DFT results

1. Cs2PbCl2At2 [No. 139], at 1.5 GPa: BEEF-vdW (remark: without LO-TO splitting) highest-frequency Γ mode without LO–TO splitting 145 cm^-1
2. zinc-blende cuprous bromide, at 0.5 GPa: DFT (PBEsol) average volume per atom 22 Å³/atom; vs lab value: CuBr (F-43m) at ambient pressure: volume 23.03 Å³/atom (diffraction)
3. Ga2AlBSb4 [No. 160]: AM05 density of states within about 0.2 eV of the Fermi energy 0.037 states/eV per atom
4. Fr2AuCl5 [No. 123]: AM05 (remark: doubtful: it relaxed to a cell whose proportions differ from the given one's by over 8%) E_form -1.1 eV per atom
5. MgHfZrIn3 [No. 139]: HSE06 hybrid DFT average volume per atom 22 Å³/atom
6. Ba2SnPbO6 [No. 12], -2% uniaxial strain along [100]: PBEsol+D3(BJ) calculated electronic band gap 0.5 eV
7. SrCa3Ag [No. 221]: DFT-LDA (remark: doubtful) density of states within about 0.2 eV of the Fermi energy 1.147 states/eV per atom
8. LaCu2BiO2Te2 [No. 99]: DFT (PBEsol) C11 143.0 GPa, C12 48.34 GPa, C13 53.79 GPa, C33 87.67 GPa, C44 -6.66 GPa
9. YMn2O6 [No. 162]: DFT (PBEsol) (remark: without LO-TO splitting) highest-frequency Γ mode without LO–TO splitting 697 cm^-1
10. WCu3 [No. 221], on the lattice of WRu3: N12 (remark: doubtful; without LO-TO splitting) highest-frequency Γ mode without LO–TO splitting 132 cm^-1
11. Zr4Fe2Pt2Bi3Sb [No. 5]: DFT (PBEsol) E_form -0.6 eV per atom
12. BaTiMnP2O [No. 47]: HSE06 hybrid DFT total magnetic moment per atom 0.8 μ_B/atom